Simulation summary

DFT-r2SCAN gives PdRhSe4 [P2/m] an electron phonon coupling lambda of 0.27, a three lowest branches share of lambda of 34 %, a superconducting temperature of 0.00 K, a superconducting temperature anisotropic of 0.00 K, a Sommerfeld coefficient with phonon enhancement of 4.5 mJ/(K² mol of formula units) and a states of both spins at Fermi level of 0.25 per eV per atom.
DFT-r2SCAN gives Heusler ScNi2Sn [Fm-3m] an electron phonon coupling lambda of 0.49, a three lowest branches share of lambda of 56 %, a superconducting temperature of 0.85 K, a superconducting temperature anisotropic of 1.0 K, a superconducting temperature by McMillan's formula of 0.94 K and a superconducting temperature by Allen and Dynes formula of 0.96 K.
PBEsol + SOC gives BaPt2 [Fd-3m] an electron phonon coupling lambda of 0.34, a three lowest branches share of lambda of 30 %, a superconducting temperature of 0.00 K, a superconducting temperature anisotropic of 0.11 K, a Sommerfeld coefficient with phonon enhancement of 4.8 mJ/(K² mol of formula units) and a states of both spins at Fermi level of 0.51 per eV per atom.
DFT-r2SCAN predicts that Y3Ir2AuIn3 [P-62m] has an electron phonon coupling lambda of 0.64, a three lowest branches share of lambda of 28 %, a superconducting temperature of 2.1 K, a superconducting temperature anisotropic of 2.2 K, a superconducting temperature by McMillan's formula of 2.3 K and a superconducting temperature by Allen and Dynes formula of 2.4 K.
DFT-r2SCAN predicts that LaAg2Si2 [I4/mmm] has an electron phonon coupling lambda of 0.24, a three lowest branches share of lambda of 20 %, a superconducting temperature of 0.00 K, a superconducting temperature anisotropic of 0.00 K, a Sommerfeld coefficient with phonon enhancement of 3.7 mJ/(K² mol of formula units) and a states of both spins at Fermi level of 0.26 per eV per atom.
PBEsol + SOC gives half-Heusler ZrRuSb an electron phonon coupling lambda of 0.78, a three lowest branches share of lambda of 42 %, a superconducting temperature of 6.0 K, a superconducting temperature anisotropic of 6.3 K, a superconducting temperature by McMillan's formula of 6.4 K and a superconducting temperature by Allen and Dynes formula of 6.6 K.
DFT-r2SCAN predicts that ThNiSi [I41md] has an electron phonon coupling lambda of 0.61, a three lowest branches share of lambda of 26 %, a superconducting temperature of 2.3 K, a superconducting temperature anisotropic of 2.3 K, a superconducting temperature by McMillan's formula of 2.6 K and a superconducting temperature by Allen and Dynes formula of 2.7 K.
PBEsol + SOC predicts that NiAs-type platinum monobismuthide has an electron phonon coupling lambda of 0.52, a three lowest branches share of lambda of 46 %, a superconducting temperature of 0.75 K, a superconducting temperature anisotropic of 0.80 K, a superconducting temperature by McMillan's formula of 0.85 K and a superconducting temperature by Allen and Dynes formula of 0.86 K. In experiments on it, the electron–phonon coupling constant is 0.526 (by McMillan's formula from the critical temperature, on a single crystal) and the superconducting temperature is 1.21 K (B8_1).
DFT-PBEsol gives Cu6Sn5 [C2/c] an electron phonon coupling lambda of 0.32, a three lowest branches share of lambda of 11 %, a superconducting temperature of 0.00 K, a superconducting temperature anisotropic of 0.00 K, a Sommerfeld coefficient with phonon enhancement of 11 mJ/(K² mol of formula units) and a states of both spins at Fermi level of 0.33 per eV per atom.
DFT-r2SCAN predicts that PtSi2 [Pnnm] has an electron phonon coupling lambda of 0.42, a three lowest branches share of lambda of 38 %, a superconducting temperature of 0.41 K, a superconducting temperature anisotropic of 0.59 K, a superconducting temperature by McMillan's formula of 0.51 K and a superconducting temperature by Allen and Dynes formula of 0.52 K.
PBEsol + SOC predicts that Sc2AsTe [P63/mmc] has an electron phonon coupling lambda of 0.21, a three lowest branches share of lambda of 14 %, a superconducting temperature of 0.00 K, a superconducting temperature anisotropic of 0.00 K, a Sommerfeld coefficient with phonon enhancement of 5.9 mJ/(K² mol of formula units) and a states of both spins at Fermi level of 0.52 per eV per atom.
DFT-r2SCAN predicts that LaAlSi2 [P-3m1] has an electron phonon coupling lambda of 0.39, a three lowest branches share of lambda of 19 %, a superconducting temperature of 0.28 K, a superconducting temperature anisotropic of 0.48 K, a superconducting temperature by McMillan's formula of 0.35 K and a superconducting temperature by Allen and Dynes formula of 0.36 K.
PBEsol + SOC predicts that Ag3BiSe4 [I-42m] has an electron phonon coupling lambda of 0.60, a three lowest branches share of lambda of 33 %, a superconducting temperature of 0.84 K, a superconducting temperature anisotropic of 0.88 K, a superconducting temperature by McMillan's formula of 1.0 K and a superconducting temperature by Allen and Dynes formula of 1.0 K.
DFT-PBEsol predicts that MnPtAl [P6_3/mmc] has an electron phonon coupling lambda (carriers by spin, minority) of 0.63 and a transport electron phonon coupling (carriers by spin, minority) of 0.66.
DFT-r2SCAN gives BaIrCuAl5 [Imm2] an electron phonon coupling lambda of 0.31, a three lowest branches share of lambda of 20 %, a superconducting temperature of 0.00 K, a superconducting temperature anisotropic of 0.00 K, a Sommerfeld coefficient with phonon enhancement of 6.2 mJ/(K² mol of formula units) and a states of both spins at Fermi level of 0.25 per eV per atom.
DFT-r2SCAN predicts that La3Te4 [I-43d] has an electron phonon coupling lambda of 0.90, a three lowest branches share of lambda of 11 %, a superconducting temperature of 4.7 K, a superconducting temperature anisotropic of 4.9 K, a superconducting temperature by McMillan's formula of 4.8 K and a superconducting temperature by Allen and Dynes formula of 5.0 K. Experiment gives it a superconducting temperature of 5.3 K (Th3P4 type).